First-principles data

[PBEsol] Cu2GeSe4Zn (I-4, No. 82), -2.25% biaxial strain parallel to (001), zero out-of-plane strain (remark: doubtful: the gap is so narrow that the bands may be crossed or inverted): calculated band gap = 0.11 eV [expt.: unstrained Cu2GeSe4Zn (I-4): band gap = 1.38 eV (powder, diffuse reflectance)]
[MACE-MPA-0 (machine-learned potential)] Hf2NbO6 (P-3m1), -1.2% uniaxial strain along [0001]: energy relative to the unstrained cell = 0.724 meV/atom, uniaxial stress, positive in tension = -1.798 GPa
[PET-OMat-S (machine-learned potential)] Al2As3Ga (Cmcm, No. 63): formation energy = -0.14 eV per atom
[PET-OMat-S (machine-learned potential)] Cu2S4W, two-dimensional structure, uniaxially strained in-plane by +4%, normal to a shortest lattice vector: lowest optical phonon at the zone centre (negative if imaginary) = 89.47 cm⁻¹
[PBEsol] CuO6WZr (P4_2nm, No. 102): largest spin moment on one atom = 0.602 μB
[MS2] F6LiMg2Na (Amm2, No. 38), at 2.5 GPa: hole mass (harmonic mean over directions) = 2.228 m_e
[HSE06] Br2Ti, two-dimensional structure, +1.2% uniaxial strain along the shortest lattice vector: calculated band gap = 0.68 eV
[LDA] N3NbTi2 (I4/mmm, No. 139), biaxially strained by +0.75% in the (001) plane: volume = 9.7 Å³ per atom
[r²SCAN] AlO6Sr2Ta (P4/mmm, No. 123), biaxially strained by -0.75% in the (110) plane: strain normal to the (110) plane = 0.456 %
[PBEsol] Al3AsGa3Sb5 (P3m1, No. 156): calculated band gap = 0.00 eV
[PET-OMAD-S (machine-learned potential)] MoS2Se2W, two-dimensional structure, biaxial strain ε∥ = +0.8%: energy relative to the unstrained cell = 1.909 meV/atom, mean in-plane stress, positive in tension = 1.277 N/m
[MS2] BrCl2Na3 (P-6m2, No. 187): volume = 23.6 Å³ per atom
[rSCAN] BGaNSb (P3m1, No. 156), shear strain of +5.4% between the [11-20] and [1-100] directions: calculated band gap = 0.00 eV
[MS2] C3Ge5Si8 (Cm, No. 8): density of states within about 0.4 eV of the Fermi level = 0.125 states/eV per atom
[PBEsol] GeSn (I-4m2, No. 119): density of states within about 0.2 eV of the Fermi level = 0.456 states/eV per atom, mean Fermi velocity = 12.19 10⁵ m/s
[HSE06] O6Pb2TiZr (Cm, No. 8): calculated band gap = 3.87 eV
[LDA] AlGa3O6 (R3, No. 146), biaxially strained by +1.5% in the (0001) plane: hole mass (harmonic mean over directions) = 1.662 m_e
[PBE+D4] AlGa2InSb4 (R3m, No. 160) (remark: doubtful: it includes the strain energy of another functional's geometry): formation energy = -0.05 eV per atom
[r²SCAN] AsNbSe4 (Cmmm, No. 65): density of states at the Fermi level = 0.261 states/eV per atom
[PBEsol] ScGaAl2N4 (Cm), -4.5% uniaxial strain along [010], other dimensions held: mean electron effective mass = 0.31 electron masses
[PBE] CHf4N4Ti (R3m, No. 160), biaxially strained by -1.5% in the (10-10) plane: volume = 11.2 Å³ per atom
[PET-OMAD-S (machine-learned potential)] ferroelectric LiNbO3, biaxially strained by +1.6% in the (10-10) plane: energy relative to the unstrained cell = 3.897 meV/atom, mean in-plane stress, positive in tension = 3.597 GPa
[r²SCAN] CdMnO3 (I4/mcm, No. 140): largest spin moment on one atom = 2.766 μB
[PBE] BaAu2 (P6/mmm): lattice constant a = 4.870 Å, lattice constant c = 4.248 Å, density = 10.11 g/cm³, mean distance to the nearest neighbour = 3.049 Å [expt.: a = 4.804, c = 4.119 Å (diffraction)]
[GLLB-SC] Bi4O12Ti3 (C2/m, No. 12), at 12 GPa: mean electron effective mass = 0.76 electron masses
[rev-vdW-DF2] AlBrCuN (R3m, No. 160): volume = 17.0 Å³ per atom
[PBE] S5TaV (I4mm, No. 107): lattice constant a = 6.320 Å, lattice constant c = 11.17 Å, density = 2.919 g/cm³, mean distance to the nearest neighbour = 2.236 Å, shortest distance from Ta to its first shell of neighbours = 2.263 Å, longest distance from Ta to its first shell of neighbours = 2.358 Å
[TPSS] WC-type NbN (P-6m2), +1% uniaxial strain along [0001]: calculated band gap = 0.00 eV [expt.: unstrained NbN (phase not stated): band gap = 0 eV (a metal, no gap)]
[PBE] h-ScN (P63/mmc): volume = 13.5 Å³ per atom [expt.: ScN (Fm-3m): volume = 11.46 Å³/atom (diffraction)]
[WC] phenacite-type Ge3N4, P63/m starting geometry (remark: doubtful: it includes the strain energy of another functional's geometry): energy relative to the P31c structure = 1.55 meV/atom
[PBE] Ruddlesden-Popper CoLa2O4 (I4/mmm, No. 139): density of states within about 0.2 eV of the Fermi level = 0.389 states/eV per atom, spin polarisation near the Fermi level = -64.24 %, largest spin moment on one atom = 1.453 μB [expt.: CoLa2O4 (Cmce): ordered moment = 2.9 μB (for Co)]
[PBEsol] Rb5AgTe3 (P-62m): mean electron effective mass = 0.24 electron masses